Simulation summary

We ran r²SCAN+rVV10 on YCd2PO6 (R-3, No. 148) and found that its average electron effective mass is 0.34 m_e.
When Hg2GaAl (C2/m, No. 12) is calculated with hybrid DFT (HSE06), the bulk elastic modulus is 49 GPa.
When RbLaPbF6 (P3, No. 143) is calculated with hybrid DFT (HSE06), the theoretical energy band gap is 6.57 eV.
When primitive-mixed CuAu copper zinc tin sulphide is calculated with r²SCAN+SOC, the cell volume per atom is 19.8 A^3/atom. In experiments on Cu2ZnSnS4 (I-4), the volume is 20.02 Å³/atom (293 K, diffraction).
When β-hafnium chloronitride is calculated with hybrid DFT (HSE06), the crystallographic density D_x is 6.684 g/cm^3, the average nearest-neighbour interatomic distance is 2.323 angstrom, the a-axis length is 3.579 angstrom, the lattice parameter c is 30.63 angstrom and the ⟨d⟩ from the Cl site to its 10 NNs is 3.171 angstrom. When it is measured, a = 3.577, c = 27.711 Å (single crystal, single-crystal X-ray diffraction).
We ran DFT (r2SCAN) on AuAgIn (P4/nmm, No. 129) and found that its DOS within ~0.2 eV of E_F is 0.317 states/eV per atom, its directionally averaged bare plasma frequency is 8.176 eV, its in-plane Drude plasma frequency is 8.813 eV, its Drude plasma energy ħω_p along the c axis is 6.723 eV, its ρ_0λ averaged over transport directions is 9.392 10⁻¹⁶ Ω m² and its ρ_0λ within the basal plane is 8.081 10⁻¹⁶ Ω m².
When LaRhH6 (R-3m, No. 166) is calculated with DFT (LDA), the formation energy from the elements is -0.62 eV atom⁻¹.
We ran DFT-PBEsol on LaYCu2Ga2 (P-3m1) and found that its DOS within ~0.2 eV of E_F is 0.862 states/eV per atom, its Voigt–Reuss–Hill shear modulus is 34.84 GPa, its E_VRH is 91.52 GPa, its c11 is 152.2 GPa, its c12 is 61.65 GPa and its c13 is 57.36 GPa.
When SrMg2As2 (I4/mmm, No. 139) is calculated with SCAN, the threshold energy for strong absorption (10 per micrometer) is 2.332 eV, the reflectance at 589 nm is 34.79 %, the real refractive index (589 nm) is 3.869, the Im(ñ) at 589 nm is 0.163, the real refractive index (193 nm) is 1.090 and the Im(ñ) at 193 nm is 2.168.
When Ga2Se5 (I4/m) is calculated with r²SCAN+D3(BJ)-ATM, the ε_s is 23.8.
When Nb2RhSi2 (P4/mbm, No. 127) is calculated with optB88-vdW, the DOS within ~0.2 eV of E_F is 0.661 states/eV per atom.
When Mo2InGaO8 (Imm2) is calculated with PET-OMat-S (machine-learned potential), the Voigt–Reuss–Hill shear modulus is 77.57 GPa, the E_VRH is 203.9 GPa, the highest zone-center phonon frequency of the computed cell is 759.0 cm^-1, the mixing enthalpy with respect to I41md MoGaO4 and I41md MoInO4 is 11.75 meV atom⁻¹, the polycrystalline Poisson's ratio ν (Hill average) is 0.315 and the longitudinal sound velocity v_l (polycrystalline) is 6.939 km s⁻¹.
When InGaB2N4 (I-42m, No. 121) (-0.8% uniaxial deformation along [001]) is calculated with DFT (r2SCAN), the strain-induced change in total energy is 0.685 meV atom⁻¹ and the stress along the uniaxial loading direction (positive for tension) is -2.801 GPa.
We ran PBEsol+DMFT on AuMnS2 (R-3m) (on the lattice of AuCoS2) and found that its maximum PM-phase persistent d-shell moment is 2.016 μ_B and its maximum equal-time d-shell moment is 2.474 μ_B.
When In5AlAs2Sb4 (P3m1) is calculated with SG4, the cell volume per atom is 31.4 A^3/atom.
We ran DFT-PBEsol on Ni2Al (P-62m, No. 189) and found that its formation energy from the elements is -0.43 eV atom⁻¹.